DFT results

At the MACE-MPA-0 (machine-learned potential) level, Ni<sub>2</sub>SrSi<sub>2</sub> in I4/mmm ((001) in-plane biaxial strain of -3.6%, no out-of-plane cell relaxation) (remark: without LO-TO splitting) shows a highest-frequency Γ mode without LO–TO splitting of 311 cm^-1.
According to DFT-r2SCAN, Sc<sub>2</sub>RbCl<sub>7</sub> in Cmmm (-1.5% (001) biaxial strain) has an average volume per atom of 25.8 A^3/atom.
At the r2SCAN+D3(BJ) level, Ga<sub>4</sub>Cu<sub>2</sub>As<sub>2</sub>SeS<sub>3</sub> in C2 shows an E<sub>form</sub> of -0.59 eV per atom.
At the DFT-PBEsol level, GaAlZn<sub>4</sub>Sr<sub>2</sub>Ge<sub>2</sub> in Amm2 (remark: doubtful: it relaxed to a cell whose proportions differ from the given one's by over 8%) shows a theoretical band gap of 0.00 eV.
According to SOGGA, fcc Pt has a DOS within ~0.2 eV of E<sub>F</sub> of 1.735 states/eV per atom, an average v<sub>F</sub> of 4.453 10⁵ m/s, an intraband plasma frequency ω<sub>p</sub> (isotropic average) of 9.034 eV and a direction-averaged ρλ of 3.404 10⁻¹⁶ Ω m². Measurements on it find a plasma energy of 5.15 eV (fcc, optical).
According to WC, A15 Nb<sub>3</sub>Ge (uniaxial strain ε = +3% along [001]) has an average volume per atom of 16.9 A^3/atom. Experiment gives unstrained Nb3Ge (Pm-3n) a volume of 17.25 Å³/atom (diffraction).
According to AM05, AlMgCa in Imma has a theoretical band gap of 0.00 eV.
According to TASK, BaAu2SiTe3Se in P1 has an electron band mass of 0.45 m₀.
According to MS2, Al<sub>2</sub>Ga<sub>2</sub>N<sub>3</sub>P in P3m1 (at p = 5 GPa) has an average volume per atom of 12.3 A^3/atom.
According to DFT-r2SCAN, Zn<sub>7</sub>MgSi<sub>4</sub> in P-43m has an E<sub>form</sub> of 0.09 eV per atom.
According to HISS, Lu<sub>2</sub>Ge<sub>2</sub>O<sub>7</sub> in C2/m has a theoretical E<sub>g</sub>^dir of 6.844 eV, a hole eff. mass (directional harmonic avg.) of 2.369 m₀, a shear modulus (VRH average) of 60.51 GPa, an E<sub>VRH</sub> of 160.0 GPa, a Voigt-Reuss-Hill Poisson ratio ν<sub>VRH</sub> of 0.322 and an aggregate compressional wave velocity V<sub>P</sub> of 5.824 km s⁻¹.
According to DFT-PBEsol, Fe<sub>4</sub>Y<sub>4</sub>BC<sub>3</sub> in I4mm has a DOS within ~0.4 eV of E<sub>F</sub> of 0.879 states/eV per atom, a shear modulus (VRH average) of 65.86 GPa, an E<sub>VRH</sub> of 161.4 GPa, a highest zone-center phonon frequency of the computed cell of 596.3 cm^-1, a ΔH<sub>mix</sub> relative to YFeB (P4/nmm) and YFeC (P4/nmm) of -3.866 meV atom⁻¹ and a Voigt-Reuss-Hill Poisson ratio ν<sub>VRH</sub> of 0.225.
At the vdW-DF-cx level, SrFe2SiP in I4mm shows a DOS within ~0.2 eV of E<sub>F</sub> of 0.751 states/eV per atom.
At the r2SCAN+D3(BJ) level, HfSH2 in R-3m (remark: without LO-TO splitting) shows a highest-frequency Γ mode without LO–TO splitting of 1417 cm^-1.
According to N12, Al<sub>3</sub>IrLa in I4mm (remark: without LO-TO splitting) has a highest-frequency Γ mode without LO–TO splitting of 354 cm^-1.
At the vdW-DF2 level, Fe3Rh4Ge in P4/mmm (at 8 GPa) shows a magnetic moment of 1.47 μB per atom.
At the DFT-HSE06 level, Pb2IrBiO6 in R-3 shows an average volume per atom of 14.4 A^3/atom.
At the BEEF-vdW level, δ′-NbN in P63/mmc (+1.6% uniaxial strain along [0001]) shows a (ρλ)_ab of 29.84 10⁻¹⁶ Ω m², a ρλ along the c-axis of 20.64 10⁻¹⁶ Ω m², a ΔE vs. the undeformed cell of 4.398 meV atom⁻¹ and a σ (uniaxial, tension positive) of 8.584 GPa.
According to SCAN+rVV10, HfZr2Ir6Pt3 in C2/m has a DOS within ~0.4 eV of E<sub>F</sub> of 0.395 states/eV per atom and a ΔH<sub>mix</sub> relative to ZrIr<sub>2</sub>Pt (P4/mmm) and HfIr<sub>2</sub>Pt (P4/mmm) of 0.852 meV atom⁻¹.
At the DFT-HSE06 level, GeVAsO<sub>6</sub> in P312 shows a lowest q = 0 optical phonon frequency ν<sub>opt</sub> (minus sign if imaginary) of -208.1 cm^-1.
At the DFT (LDA) level, TiPt5 in Cmmm shows a DOS within ~0.2 eV of E<sub>F</sub> of 0.821 states/eV per atom.
At the r2SCAN+rVV10 level, CuPtRuTi in Pmmm shows an average volume per atom of 13.7 A^3/atom.
According to evGW@r2SCAN, TaNaLi<sub>2</sub>S<sub>4</sub> in P-42m (+3% (001) biaxial strain) has a theoretical E<sub>g</sub>^dir of 6.780 eV.
According to DFT-PBEsol, SnGe<sub>2</sub>SiS<sub>8</sub> in P-4 (lattice parameters set to SnGe<sub>2</sub>SiSe<sub>8</sub> values) has an average nearest-neighbour interatomic distance of 2.222 Å and an average of the 2 shortest interatomic distances from the S site of 2.276 Å.
According to PET-MAD-S 1.6 (machine-learned potential), PtNb<sub>2</sub> in I4/mcm (+1.6% (001) biaxial strain) (remark: without LO-TO splitting) has a highest-frequency Γ mode without LO–TO splitting of 265 cm^-1.
At the DFT-HSE06 level, Al<sub>3</sub>Ga<sub>5</sub>Sb<sub>4</sub>As<sub>4</sub> in Amm2 shows an E<sub>form</sub> of -0.36 eV per atom.
At the DFT-r2SCAN level, NiScSi in P-62m shows a volumetric mass density of 5.044 g cm⁻³, an average nearest-neighbour interatomic distance of 2.505 Å, an a of 6.482 Å, a length of lattice vector c of 3.575 Å and an average of the 12 shortest interatomic distances from the Si site of 2.729 Å.
At the PET-MAD-S 1.6 (machine-learned potential) level, L12 Rh<sub>3</sub>Ti (uniaxial strain ε = -1.5% along [111]) (remark: without LO-TO splitting) shows a highest-frequency Γ mode without LO–TO splitting of 234 cm^-1.
At the DFT-r2SCAN level, MoNbW<sub>8</sub> in P-1 ((001) in-plane biaxial strain of -4.5%, no out-of-plane cell relaxation) (remark: doubtful) shows a DOS within ~0.2 eV of E<sub>F</sub> of 0.409 states/eV per atom.
At the HISS level, MoN in P-62m shows a DOS within ~0.2 eV of E<sub>F</sub> of 0.581 states/eV per atom.
At the DFT-PBEsol level, CrBiO<sub>3</sub> in R-3c (remark: not the ground state; without LO-TO splitting) shows a highest-frequency Γ mode without LO–TO splitting of 648 cm^-1.
At the r2SCAN+rVV10 level, Sb<sub>4</sub>Te<sub>4</sub>SeS in P2/m shows an E<sub>form</sub> of -0.20 eV per atom.